N2NbTa (space group Imm2, no. 44) / r²SCAN / lattice constant a 2.945 angstrom / unit-cell parameter b 11.52 angstrom / unit-cell parameter c 5.101 angstrom
GeMgO6Ti2 (space group R3, no. 146) / LDA / volume per atom 10.6 Å3/atom
(11-20)-oriented Cd2MgTe5Zn2 surface (space group R3m, no. 160), slab thickness = 6.7 Å / HSE / CBM depth below vacuum 3.31 eV
(110)-oriented cubic CTi surface, slab thickness = 7.7 Å / MACE-MPA-0 (machine-learned potential) / surface formation energy 3.47 J m-2 [expt.: CTi (Fm-3m): mean surface energy = 1.19 J/m² (face)]
(010)-oriented Ge2Sb2Te5 surface (space group Cm, no. 8), slab thickness = 6.0 Å / r²SCAN / mean NN distance 2.743 angstrom / geometric slab thickness excluding atomic radii 3.483 angstrom / closest atom–atom distance 2.695 angstrom
(001)-oriented O6P2Zn surface (space group C2/c, no. 15), slab thickness = 7.1 Å / PW91 (remark: doubtful: it includes the strain energy of another functional's geometry) / surface formation energy 1.23 J m-2
(11-20)-oriented BiS2Tl surface (space group R-3m, no. 166), slab thickness = 4.1 Å / rSCAN / VBM depth below vacuum 5.21 eV
FeNiPt2 (space group R3m, no. 160) / PET-OMat-S (machine-learned potential) / volume per atom 13.8 Å3/atom
(010)-oriented AsPTa2 surface (space group Imm2, no. 44), slab thickness = 6.8 Å / GGA-PBEsol / surface formation energy 2.75 J m-2
IrRhAl4 (space group I4/mmm), Li substituting for Rh, 1 in 4 / PBE+rVV10L / average DOS within approximately ±0.4 eV of the Fermi level 0.392 states/eV per atom
Ta4Ti2NbVB8 (space group C2/m) / GGA-PBEsol / E_f -0.57 eV per atom
(11-20)-oriented Cd5S4Se surface (space group R3m, no. 160), slab thickness = 6.2 Å / r²SCAN / calculated Eg (direct) 2.123 eV
GaTa3Zn (space group Cmmm, no. 65) / PET-OMat-S (machine-learned potential) / G_VRH 96.26 GPa / modulus of elasticity (Hill average) 244.2 GPa / highest Gamma-point phonon wavenumber of the calculated cell 297.2 1/cm / VRH Poisson's ratio 0.269 / polycrystalline P-wave velocity 4.750 km s⁻¹ / vt (polycrystal) 2.672 km s⁻¹
(0001)-oriented AlGaO3 surface (space group R-3, no. 148), slab thickness = 13.4 Å / PBE+D4 / calculated Eg (direct) 3.513 eV [expt.: AlGaO3 (alloy, R-3c): band gap = 6.45 eV (film, XPS energy-loss onset)]
CuLaOS (space group P4/nmm, no. 129), arsenic-for-sulfur substitution, with 12.5% arsenic / GGA-PBE / lattice constant a 4.004 angstrom / unit-cell parameter c 8.623 angstrom / average nearest-neighbor distance at the 4-coordinate dopant site 2.438 angstrom / per-atom volume change ΔV/V0 1.227 %
(110)-oriented CsCl-type MnRh surface, slab thickness = 8.4 Å / LDA / work function 5.03 eV
AlGaP2 (space group P-4m2) / PET-MAD-S 1.6 (machine-learned potential) / vt (polycrystal) 3.859 km s⁻¹ / Debye temperature derived from elastic moduli 466.8 K
Cd4S2SeTe (space group I-42m, no. 121), phosphorus-for-tellurium substitution, on 1 of 4 sublattice sites / GGA-PBE / calculated largest spacing between adjacent energy levels near the Fermi level 0.694 eV / calculated HOMO-LUMO energy gap ΔEHL 0.000 eV
MnB2 (space group P6/mmm), neutral B vacancy, 24-atom cell, B-rich / PET-OMat-S (machine-learned potential) (remark: not the ground state) / E_f 0.40 eV
FeGa2Ge2W (space group P-4m2, no. 115) / LDA / net magnetic moment μ 0.34 Bohr magnetons per atom
Bi2SeTe2 (space group R-3m, no. 166) / r²SCAN+D3(BJ) / calculated electronic band gap 0.26 eV [expt.: band gap = 0.3 eV]
Hg, (001)-oriented film, t ≈ 8 Å, outermost Hg atoms replaced with In / GGA-PBEsol (remark: doubtful) / average DOS within approximately ±0.2 eV of the Fermi level 0.549 states/eV per atom
Co3ZnF8 (space group P2/m) / HSEsol / calculated electronic band gap 4.44 eV
BaP2Pd2 (space group Fmmm, no. 69), selenium-for-phosphorus substitution (4-fold site), on 1 of 12 sublattice sites / PET-OMat-S (machine-learned potential) / ΔE_sub 0.04 eV